Simulation summary

formula	symmetry	system	functional	remark	result	measured
Bi2 Ge1 Se4	R3m	-	r²SCAN+D4	-	magnetization M 0.00 μ_B/atom	-
Cd3 Mg1 S4	P-43m	-	DD-RSH-CAM with spin-orbit coupling	-	computed VBM–CBM gap 3.35 eV	-
Cd3 Hg1 Te4	P-43m	-	DFT-HSE06	-	computed minimum direct energy gap 1.12 eV	Cd0.75Hg0.25Te (alloy, F-43m): optical gap 1.15 eV (film, electrodeposited as x = 0.72, annealed at 300 C with Hg loss, optical absorption)
elpasolite Cs2NaYBr6	Fm-3m	-	G0W0 with spin-orbit coupling	-	computed VBM–CBM gap 7.07 eV	-
Al2 Fe3 Si4	Cmcm	-	r²SCANh	-	mean atomic volume 12.0 Å3/atom	volume 12.81 Å³/atom (293 K, diffraction)
O48 Po1 Pt8 Sr8 Te7	P312	-	r²SCANh	-	magnetization M 0.00 μ_B/atom	-
Mg1 Se1 Te1 Zn1	I212121	-	r²SCAN+rVV10	-	magnetization M 0.00 μ_B/atom	-
Ca1 Cu1 In3	Pmma	-	r²SCAN+rVV10	-	magnetization M 0.00 μ_B/atom	-
BiMg2VO6	Cmcm	-	DFT-HSE06	-	formation energy from the elements -2.33 eV atom⁻¹	-
Cu7Al	Fm-3m	(111) surface	BEEF-vdW, on RPBE's structures	-	S adsorption energy (BEEF-vdW) -1.29 eV	-
Rh5 Y1	P6/mmm	-	DFT-r2SCAN	-	mean atomic volume 16.6 Å3/atom	volume 16.38 Å³/atom (diffraction)
Sb1 Sc1 Se3	R3m	-	DFT-HSE06	-	computed minimum direct energy gap 1.14 eV	-
K2CoCr4O14·2H2O	P-1	-	r²SCAN+rVV10	-	formation energy from the elements -1.71 eV atom⁻¹	-
monoclinic HfO2	-	ISPIN = 1	r²SCAN+rVV10	-	mean atomic volume 11.4 Å3/atom	HfO2 (P21/c): volume 11.53 Å³/atom (diffraction)
Ba2 O3 Pd1	Immm	-	DFT-r2SCAN	-	density ρ 6.78 g/cm3; formation energy with respect to competing phases -59 meV atom⁻¹; E_coh per atom 4.97 eV atom⁻¹	-
Ca48SnGe7O64	Fm-3m	-	DFT-r2SCAN	-	density ρ 3.56 g/cm3; formation energy with respect to competing phases 63 meV atom⁻¹; E_coh per atom 5.56 eV atom⁻¹	-
Bi1 Ga1 O6 Te1	P-31c	-	DFT-r2SCAN	-	formation energy from the elements -1.49 eV atom⁻¹	-
Ge1 Mo12 Si3	Pmmm	-	DFT-r2SCAN	-	magnetization M 0.00 μ_B/atom	-
Co5 Ga1 Mn4	R-3m	-	DFT-r2SCAN	-	density ρ 8.30 g/cm3; formation energy with respect to competing phases 45 meV atom⁻¹; E_coh per atom 4.10 eV atom⁻¹; electronic density of states at the Fermi level N(EF) 0.70 per eV per atom	-
HoMgCd	P-62m	-	DFT-r2SCAN	4f moments left out	magnetization M 0.00 μ_B/atom	-
Na1 Se5 Sn4	I4/m	-	r²SCAN+rVV10	-	magnetization M 0.00 μ_B/atom	-
F6 Rb1 Sb1	R-3	-	r²SCAN+rVV10	-	bulk elastic modulus 23 GPa	-
Ca1 Cu3 Mn2 O12 Ru2	C2/m	-	DFT-r2SCAN	the magnetic order is undecided	magnetization M 0.15 μ_B/atom	-
Ga4 La2 Sc3 (30-2)	P21/c	-	r²SCAN+rVV10	-	WF 3.36 eV	-